{"compound": "caesium silver indium chloride double perovskite", "method": "GLLB-SC", "calculated smallest valence-to-conduction band gap at the same k-point [eV]": 2.510}
{"compound": "HfTi2SiO8", "space_group": "Cmm2, #35", "system": "under 3 GPa pressure", "method": "HSE06 hybrid DFT", "calculated smallest valence-to-conduction band gap at the same k-point [eV]": 3.423}
{"compound": "GeSi5", "space_group": "I-4m2, #119", "system": "under 2 GPa pressure", "method": "SCAN0", "calculated smallest valence-to-conduction band gap at the same k-point [eV]": 1.926}
{"compound": "wolframite-type scandium orthoniobate", "space_group": "P2/c, #13", "system": "uniaxial strain ∥ [001]: -2%", "method": "HSE06 hybrid DFT", "calculated smallest valence-to-conduction band gap at the same k-point [eV]": 5.309, "energy difference ΔE with respect to the unstrained lattice [meV/atom]": 3.288, "uniaxial stress (+ tensile, − compressive) [GPa]": -4.505, "experiment": "unstrained ScNbO4 (monoclinic wolframite-type, P2/c): band gap = 4.8 eV (powder, UV-vis diffuse reflectance)"}